{"formula": "hexagonal Ir5Ni", "sg": "P-6m2", "xc": "PBEsol+SOC", "density of states within about 0.2 eV of the Fermi level [states/eV per atom]": 1.277}
{"formula": "KZrNO5", "sg": "C2/c", "xc": "PBEsol", "volume [Å³ per atom]": 12.3}
{"formula": "tetragonal Sr2LiAsO", "sg": "P4/mmm", "xc": "r²SCAN", "volume [Å³ per atom]": 21.2}
{"formula": "AlGa2P2Sb", "sg": "Cm", "xc": "TASK", "mean electron mass [electron masses]": 0.26}
{"formula": "hexagonal MoTi2Ta2P5", "sg": "P-6m2", "xc": "PBEsol", "elastic constant C13 [GPa]": 147.4, "elastic constant C33 [GPa]": 385.5, "elastic constant C44 [GPa]": 171.6, "largest spin moment on one atom [μB]": 0.204, "Poisson's ratio (Hill average)": 0.251, "longitudinal speed of sound in a polycrystal [km/s]": 6.498}
{"formula": "CsTiO6Cl", "sg": "P312", "case": "-2.4% biaxial strain in the (0001) plane", "xc": "HSE06", "calculated smallest direct gap [eV]": 3.229}
{"formula": "tetragonal BaO2", "case": "-3% [100] uniaxial strain", "experiment": "unstrained BaO2 (I4/mmm): volume = 16.33 Å³/atom (diffraction)", "xc": "PBEsol", "volume [Å³ per atom]": 15.8}
{"formula": "SnSi7", "sg": "Pmm2", "case": "at 0.5 GPa", "xc": "r²SCAN", "lowest optical phonon at the zone centre (negative if imaginary) [cm⁻¹]": 86.95, "mean lattice thermal conductivity at 300 K [W/(m K)]": 45.47, "mean lattice thermal conductivity at 300 K with a single isotope of each element [W/(m K)]": 49.36}
{"formula": "monoclinic Rb2SiF2Cl4", "sg": "C2/m", "xc": "r²SCAN", "volume [Å³ per atom]": 25.0}
{"formula": "orthorhombic ordered CsBr0.75I0.25", "sg": "Cmmm", "xc": "PBEsol", "lowest optical phonon at the zone centre (negative if imaginary) [cm⁻¹]": 22.70, "mean electronic relative permittivity": 2.716, "long-wavelength refractive index (mean over directions)": 1.648}
{"formula": "MnSi2", "sg": "P4/mmm", "xc": "LDA", "remark": "doubtful: differences from other cells or methods may come from unequal k-meshes, smearings or other settings", "lowest optical phonon at the zone centre (negative if imaginary) [cm⁻¹]": 245.6}
{"formula": "PbFCl-type LaSeF", "sg": "P4/nmm", "xc": "LDA", "lowest optical phonon at the zone centre (negative if imaginary) [cm⁻¹]": 85.54}
{"formula": "CaMg2Al2Se6", "sg": "P1", "xc": "optPBE-vdW", "volume [Å³ per atom]": 28.6}
{"formula": "rhombohedral Ga4InP3As2", "sg": "R3m", "case": "+1.5% uniaxial deformation along [11-20], cell otherwise fixed", "xc": "HSE06", "mean distance to the nearest neighbour [Å]": 2.406, "shortest distance from In to its first shell of neighbours [Å]": 2.501, "longest distance from In to its first shell of neighbours [Å]": 2.640}
{"formula": "orthorhombic SnSrO3", "sg": "Cmcm", "xc": "HSE06+BSE", "refractive index at 589 nm with excitons": 2.050}
{"formula": "monoclinic GaAl4NPAs3", "sg": "Cm", "xc": "PBEsol+D3(BJ)", "remark": "doubtful: it includes the strain energy of another functional's geometry", "energy of mixing from Ga5NPAs3 and Al5NPAs3 in the Cm structure [meV/atom]": 23.70}
{"formula": "triclinic TlHSnF6", "sg": "P1", "xc": "r²SCAN", "remark": "doubtful", "hole mass (harmonic mean over directions) [m_e]": 3.036}
{"formula": "A15 Cr3Ge", "case": "-3% equibiaxial strain in (001), other strain components zero", "xc": "PBEsol", "lowest optical phonon at the zone centre (negative if imaginary) [cm⁻¹]": 168.1}
{"formula": "orthorhombic Ag4NiRh", "sg": "Pmmm", "xc": "PBEsol+SOC", "density of states within about 0.2 eV of the Fermi level [states/eV per atom]": 0.822, "largest spin moment on one atom [μB]": 0.418, "largest orbital moment on one atom, in size [μB]": 0.076}
{"formula": "trigonal RuW3NbC5", "sg": "P3m1", "xc": "HISS", "calculated band gap [eV]": 0.00}
{"formula": "monoclinic NiPdAg3", "sg": "P2/m", "xc": "HSE06", "density of states within about 0.2 eV of the Fermi level [states/eV per atom]": 0.252, "largest spin moment on one atom [μB]": 1.037}
{"formula": "orthorhombic WNbO4", "sg": "Cmmm", "xc": "r²SCAN", "volume [Å³ per atom]": 11.4}
{"formula": "monoclinic BiMgS2Br", "sg": "C2/m", "xc": "PBEsol", "bulk modulus [GPa]": 44}
{"formula": "Ba2Cu3S5", "sg": "Cmmm", "xc": "PBEsol", "volume [Å³ per atom]": 23.0}